First-principles data

In experiments on MgZn2O3 (alloy, P63mc), the band gap is 3.99 eV (film, optical transmission). Within HSE06@PBE, MgZn2O3 [P3m1, #156] is found to have a calculated band-gap energy of 2.99 eV.

La2RhCuSb4 [P-4m2, #115] was studied in GGA-PBEsol, where its calculated band-gap energy equals 0.00 eV.

W2S3Se [P3m1] was studied in LDA (VWN), where its calculated band-gap energy equals 0.75 eV.

YAl2N3 [Cmc2_1, #36] was studied in HSE06@PBE, where its calculated band-gap energy equals 3.63 eV.

In the lab, HgTe (F-43m) shows a band gap of 0.0 eV (300 K). HgTe [P3221] was studied in GGA-PBE (remark: doubtful), where its calculated band-gap energy equals 0.59 eV.

Cu2InAlO4 [Imm2] was studied in r2SCAN meta-GGA, where its calculated band-gap energy equals 1.18 eV.

Ru4GeSi3 [R3, #146] (biaxial ε_∥ = +2%, (0001) plane) was studied in GW (G₀W₀@PBE) (remark: doubtful: the step to a band edge, which was taken from another method's bands, may not hold here), where its calculated band-gap energy equals 0.26 eV.

Ga4Te2SeS [P3m1, #156] was studied in PBEsol+D3, where its calculated band-gap energy equals 0.22 eV.

Experiment gives SrSnO3 (Pnma) a band gap of 4.16 eV. Within GW (G₀W₀@PBE), cubic strontium tin oxide is found to have a calculated band-gap energy of 3.05 eV.

Within rev-vdW-DF2, diyttrium triselenide (Y2Se3) [Pnma, #62] (biaxial ε_∥ = +1%, (001) plane) is found to have a calculated band-gap energy of 0.37 eV.

InGa2P3 [P3m1] was studied in PW91, where its calculated band-gap energy equals 0.77 eV.

lithium metaarsenite (LiAsO2) [P4mm, #99] was studied in DFT-LDA, where its calculated band-gap energy equals 1.24 eV.

Cd6HgTe7 [R3m, #160] (uniaxial strain ∥ [0001]: +3%) was studied in PBE+D3 (remark: doubtful: the gap is so narrow that the bands may be crossed or inverted), where its calculated band-gap energy equals 0.13 eV.

Within GGA-PBEsol, Ga2TeS [Fmmm] (at 4 GPa) is found to have a calculated band-gap energy of 0.00 eV.

Within PBE0, SnPtS4 [P2/m, #10] is found to have a calculated band-gap energy of 2.04 eV.

Within HSE06@PBE, SnSiO4 [P2] is found to have a calculated band-gap energy of 4.57 eV.